First-principles data

When CoRh$_{2}$Mo$_{3}$ (space group P$\bar{6}$m2) (at 2 GPa) is calculated with LDA, the calculated E$_{gap}$ is 0.0 eV.
When wolframite-type magnesium tungsten oxide (+2% biaxial strain in the (001) plane, other dimensions held) is calculated with PBEsol, the strain energy E$_{s}$ is 8.069 meV atom⁻¹ and the mean in-plane stress (negative in compression) is 5.565 GPa.
Experiment gives unstrained NbAs (body-centred tetragonal, non-centrosymmetric (C4v), I41md) a highest zone-centre phonon of 275 cm⁻¹ (single crystal, 300 K, Raman spectroscopy). We ran PBEsol on niobium arsenide (NbAs) (space group I4$_{1}$md) (+2.4% biaxial strain in the (100) plane) (remark: without LO-TO splitting) and found that its maximum zone-center phonon frequency (no LO-TO splitting) is 263 1/cm.
When B$_{4}$N$_{3}$P (space group Cm) is calculated with r2SCAN, the formation energy is -0.7 eV per atom.
We ran PBEsol on Sn$_{3}$Rh$_{2}$Ge (space group Fmm2) and found that its cell volume per atom is 18 Å^3/atom.
When NaAsSe2 (space group R3m) is calculated with PBEsol, the bulk modulus B$_{0}$ is 45 GPa.
We ran G0W0+BSE on Li2NaTaS4 (space group P-42m) (+4.5% biaxial strain in the (001) plane) and found that its E$_{b}$^exc of the direct-exciton ground state is 2.269 eV, its lowest dipole-allowed exciton energy is 4.284 eV and its n at 589 nm including e–h interaction is 1.717.
When Sr$_{2}$SBr$_{2}$ (space group R$\bar{3}$m) is calculated with rVV10, the formation energy is -2.4 eV per atom.